DFT results

r2SCAN gives RuGaAl (P4/nmm) a cell volume per atom of 14 A^3/atom.
r2SCAN gives Na<sub>2</sub>ZnS<sub>2</sub> (Ibam) a cell volume per atom of 21 A^3/atom.
r2SCAN+D4 predicts that Hf<sub>2</sub>NbHS<sub>6</sub> (R3m) has a cell volume per atom of 20 A^3/atom.
r2SCAN gives TaVC<sub>2</sub> (P6<sub>3</sub>/mmc) a cell volume per atom of 10 A^3/atom.
PBEsol gives LiMgInSn (P4mm) a cell volume per atom of 21 A^3/atom.
r2SCAN predicts that Li<sub>2</sub>AlSi<sub>3</sub> (P-4m2) has a cell volume per atom of 17 A^3/atom.
r2SCAN gives Mg3In (R-3m) a cell volume per atom of 22 A^3/atom.
r2SCAN+rVV10 predicts that Tb<sub>5</sub>O<sub>4</sub>I<sub>3</sub>Cl<sub>4</sub> (R-3) has a cell volume per atom of 26 A^3/atom.
PBEsol predicts that NaPtB (Pbam) has a cell volume per atom of 15 A^3/atom.
r2SCAN+rVV10 predicts that silver thioarsenate (Pmn2<sub>1</sub>) has a cell volume per atom of 22 A^3/atom. When Ag3AsS4 (Pmn21) is measured, the volume is 22.33 Å³/atom (diffraction).
r2SCAN gives LuYS2 (P4/mmm) a cell volume per atom of 20 A^3/atom.
r2SCAN gives Sn<sub>2</sub>Sb<sub>12</sub>P<sub>7</sub> (P-3) a cell volume per atom of 30 A^3/atom.
r2SCAN+rVV10 predicts that PbHgO<sub>2</sub> (Pnma) has a cell volume per atom of 18 A^3/atom.
r2SCAN+rVV10 predicts that NaLuSe<sub>2</sub> (R-3m) has a cell volume per atom of 24 A^3/atom.
r2SCAN gives BaAuTlPb<sub>2</sub> (I4mm) a cell volume per atom of 31 A^3/atom.
r2SCAN+rVV10 gives Zr<sub>2</sub>Pb<sub>2</sub>AsS<sub>2</sub> (P-3m1) a cell volume per atom of 25 A^3/atom.
r2SCAN+D4 gives GeAsTe4I3 (P3m1) a cell volume per atom of 34 A^3/atom.
r2SCAN+rVV10 predicts that SnSb<sub>2</sub>Te (R-3m) (without spin polarization) has a cell volume per atom of 30 A^3/atom.
r2SCAN+rVV10 gives NaAlS2 (I4/mcm) a cell volume per atom of 20 A^3/atom.
r2SCAN predicts that ScRhPd2H2 (I4/mmm) has a cell volume per atom of 11 A^3/atom.
r2SCAN+rVV10 gives CsNbO3 (Amm2) a cell volume per atom of 17 A^3/atom. In experiments on CsNbO3 (P21/c), the volume is 18.67 Å³/atom (diffraction).
r2SCAN predicts that Li<sub>2</sub>MgIrSi (R3m) has a cell volume per atom of 14 A^3/atom.
rev-vdW-DF2 gives Hg<sub>3</sub>(SO<sub>4</sub>)S<sub>2</sub> (R3m) a cell volume per atom of 28 A^3/atom.
r2SCAN gives HfSnS3 (Pnma) a cell volume per atom of 25 A^3/atom. Measurements on it find a volume of 23.42 Å³/atom (diffraction).